[GGA-PBEsol] (100) LaTeF surface (space group P4/nmm), 4.3 Å thick film: ionisation energy = 5.45 eV
[r2SCAN meta-GGA] (10-10) Mg2SnZn3S3Se3 surface (space group P31m), 12.1 Å thick film: ionisation energy = 5.18 eV
[r2SCAN meta-GGA] (10-10) 2H-SiC surface, slab thickness 10.7 Å, H-passivated: ionisation energy = 5.12 eV
[DFT-LDA] CaMg2Bi2, (11-20)-oriented slab, thickness: approx. 10 Å: ionisation energy = 4.37 eV
[GGA-PBE] Y3Sc2InN6, (010)-oriented slab, approximately 7 Å in thickness, {110}-oriented in the parent tetragonal frame, aluminum in place of the outermost yttrium: ionisation energy = 4.66 eV
[PBE+D3] (010) orthorhombic CsPbBr3 surface, 9.1 Å thick film: ionisation energy = 5.80 eV [expt.: CsPbBr3 (orthorhombic perovskite, Pnma): ionisation energy = 5.3 eV (polycrystalline film, measured in air, photoelectron spectroscopy in air)]
[WC] (110) zinc-blende GaP surface, 5.8 Å thick film: ionisation energy = 5.41 eV [expt.: ionisation energy = 6.01 eV ((110) face)]
[PBE+D4] (10-10) wurtzite GaN surface (space group P63mc), 5.6 Å thick film: ionisation energy = 5.68 eV [expt.: GaN (P63mc): ionisation energy = 7.5 eV (p-type; sum of electron affinity and band gap)]
[DFT-LDA] GeSnSTe (space group Amm2), atomically thin sheet, layer count 1 (remark: doubtful): ionisation energy = 4.60 eV
[HSE06 hybrid DFT] (11-20) YLuSe2F2 surface (space group R-3m), 8.1 Å thick film: ionisation energy = 5.89 eV
[GGA-PBEsol] TiGeO4 (space group Cmmm), (010) surface, 6.4 Å film: ionisation energy = 7.88 eV
[HSE06 hybrid DFT] CrSBr (space group Pmmn), sheet, 1 layer: ionisation energy = 7.01 eV
[GGA-PBE] (11-20) NaBiSSe surface (space group R3m), 6.2 Å thick film: ionisation energy = 4.73 eV
[PBE0@PBE] (010) In2AlP2As surface (space group Cm), 6.2 Å thick film: ionisation energy = 6.06 eV
[rev-vdW-DF2] α-PbO (space group P4/nmm), atomically thin sheet, N = 2 layers: ionisation energy = 4.52 eV
[r2SCAN meta-GGA] NiPS3, atomically thin sheet (remark: not the ground state): ionisation energy = 5.76 eV
[r2SCAN meta-GGA] GeBi2Te4 (space group R-3m), atomically thin sheet, layer count 1: ionisation energy = 5.37 eV
[PBE+D3(BJ)] Sn2S3Se (space group Pmc21), atomically thin sheet, N = 2 layers (remark: doubtful): ionisation energy = 6.44 eV
[PW91] (11-20) InGaBP3 surface (space group P3m1), 7.5 Å thick film: ionisation energy = 5.08 eV
[HSE06 hybrid DFT] (11-20) Al2PSb surface (space group R3m), 8.2 Å thick film: ionisation energy = 5.54 eV
[GGA-PBEsol] (11-20) In2CTe surface (space group R3m), 8.0 Å thick film: ionisation energy = 4.92 eV
[GGA-PBEsol] (110) chalcopyrite CuInSe2 surface, 6.1 Å thick film: ionisation energy = 5.16 eV [expt.: CuInSe2 (I-42d): ionisation energy = 5.65 eV (single crystal, (011) face, photoelectron spectroscopy)]
[WC] Mo3Te4Se2, atomically thin sheet: ionisation energy = 5.02 eV
[DFT-LDA] ZnTe (space group P63mc), (10-10) surface, 7.4 Å film: ionisation energy = 5.41 eV [expt.: ZnTe (F-43m): ionisation energy = 5.79 eV]